Benchmark for beta-TeI (C2/m)

Volume
- calculated, optB86b-vdW: 38.22 Å³/atom
- calculated, r²SCAN+D3(BJ): 39.19 Å³/atom
- calculated, LDA: 35.48 Å³/atom
- calculated, rVV10: 39.53 Å³/atom
- calculated, r²SCAN+rVV10: 38.73 Å³/atom
- calculated, rev-vdW-DF2: 38.44 Å³/atom
- calculated, PET-MAD-S 1.6+D3(BJ) (machine-learned potential): 38.58 Å³/atom
- calculated, r²SCAN+D4: 39.72 Å³/atom
- expt.: 37.97 Å³/atom (diffraction)

Density
- calculated, r²SCAN+rVV10: 5.46 g/cm³
- calculated, r²SCAN+D4: 5.32 g/cm³
- calculated, r²SCAN+D3(BJ): 5.391 g/cm³
- calculated, rev-vdW-DF2: 5.5 g/cm³
- calculated, optB86b-vdW: 5.53 g/cm³
- expt.: 5.56 g/cm³ (β, single crystal)
- expt.: 5.57 g/cm³ (β, single crystal, observed density, direct density measurement)

Band gap
- calculated, rVV10: 0.47 eV
- calculated, HSE: 1.33 eV
- calculated, derived from G0W0@r²SCAN: 1.41 eV
- calculated, HISS: 1.61 eV
- calculated, vdW-DF3-opt1: 0.66 eV
- calculated, HSE06+D3(BJ): 1.35 eV
- calculated, revTPSS: 0.80 eV
- calculated, r²SCAN+D4: 0.96 eV
- calculated, r²SCAN+rVV10: 0.91 eV
- calculated, LDA: 0.40 eV
- calculated, GW (G0W0@r²SCAN): 1.40 eV
- calculated, DD-r²SCANH with spin-orbit coupling: 1.04 eV
- calculated, rev-vdW-DF2: 0.59 eV
- calculated, optB86b-vdW: 0.54 eV
- expt.: 0.78 eV (β, single crystal, thermal gap from conductivity, electrical conductivity vs temperature)